| Formula | Space group | System | Method | Remark | Volume [Å³/atom] | experimental value |
|---|---|---|---|---|---|---|
| RuIrO4 | Cmmm | -0.8% biaxial strain in the (010) plane | DFT-LDA | - | 10 | - |
| NbMoAl10 | P312 | - | DFT (PBE) | - | 16 | - |
| TiMoSe4 | P-6m2 | at 6 GPa | optB88-vdW | - | 20 | - |
| Ag2Sn3 intermetallic | P-3m1 | -1% axial strain in the [11-20] direction | DFT (PBE) | - | 25 | - |
| ordered InP0.5As0.5 | P-4m2 | - | PBEsol+D3(BJ)-ATM | - | 26 | - |
| Pt6GeSi2 | P-6 | - | DFT (PBEsol) | - | 15 | - |
| 4H-barium manganite | - | +3% biaxial strain parallel to (11-20) | DFT (PBEsol) | not the ground state | 13 | unstrained BaMnO3 (R-3m): volume 12.93 Å³/atom (diffraction) |
| GaAlNP | P3m1 | - | PET-OMat-S (machine-learned potential) | - | 16 | - |
| TiCoCuAl intermetallic | Pmm2 | - | MACE-MPA-0 (machine-learned potential) | - | 13 | - |
| magnesium metagermanate | R32 | pressurized to 8 GPa | DFT (PBE) | - | 10 | MgGeO3 (C2/c) at ambient pressure: volume 10.88 Å³/atom (293 K, diffraction) |
| BaSrZr2O6 | P4/mmm | P4/mmm order with 67% unlike pairs | DFT (PBEsol) | - | 14 | - |
| magnesium tin nitride | P-6m2 | - | PBE+D3(BJ) | - | 13 | - |
| Ge3HfSn2S9 | Cmmm | - | r2SCAN meta-GGA | - | 25 | - |
| strontium manganese iron oxide (Sr2MnFeO6) | Fm-3m | pressurized to 2.5 GPa | SevenNet-l3i5 (machine-learned potential) | - | 12 | - |
| HfTiVN3 | I4mm | +0.5% biaxial strain in the (001) plane | MACE-MPA-0 (machine-learned potential) | - | 10 | - |
| W3Co8Al | R3m | - | DFT (PBE) | - | 12 | - |
| strontium tungstate | I41/amd | - | DFT (PBE) | - | 17 | - |
| tetragonal WSi2 | I4/mmm | - | PET-OMAD-S (machine-learned potential) | - | 13 | volume 13.48 Å³/atom (diffraction) |
| Mg3Ag13 intermetallic | P4mm | -3% biaxial strain parallel to (001) | DFT (PBEsol) | - | 17 | - |
| WTiCAl | R3m | - | PW91 | - | 14 | - |
| cesium platinum selenide (CsPt2Se3) | R-3m | +1% biaxial strain parallel to (0001) | PET-OMAD-S+D3(BJ) (machine-learned potential) | - | 26 | - |
| 1T-hafnium disulfide | P-3m1 | +1.6% biaxial strain parallel to (0001) | PET-MAD-S 1.6+D3(BJ) (machine-learned potential) | - | 23 | - |
| V2CdP4O14 | P-1 | - | DFT (PBE) | - | 12 | volume 11.79 Å³/atom (diffraction) |
| strontium titanium zirconium oxide (Sr2TiZrO6) | P4/mmm | pressurized to 4.5 GPa | DFT (PBEsol) | - | 13 | - |
| Bi2RuFeO6 | R3 | +2% biaxial strain in the (0001) plane | DFT (PBE) | doubtful | 13 | - |
| GST | Cm | -2.4% axial strain in the [001] direction | PET-OMat-S (machine-learned potential) | - | 32 | - |
| Mg2TiO4 | P4122 | -3% biaxial strain in the (001) plane | PET-OMat-S (machine-learned potential) | - | 11 | - |
| indium | Pm-3m | - | DFT (PBEsol) | - | 27 | In (I4/mmm): volume 25.49 Å³/atom (diffraction) |
| hydrogen | Cmce | - | rev-vdW-DF2 | doubtful | 12 | - |
| copper(I) selenide | Pn-3m | - | r2SCAN meta-GGA | - | 23 | Cu2Se (F-43m): volume 16.60 Å³/atom (diffraction) |
| omega-titanium | - | - | DFT-LDA | - | 16 | Ti (P63/mmc): volume 17.64 Å³/atom (diffraction) |
| NbSb2 | C2/m | - | PET-OMAD-S (machine-learned potential) | - | 22 | volume 22.25 Å³/atom (130 K, diffraction) |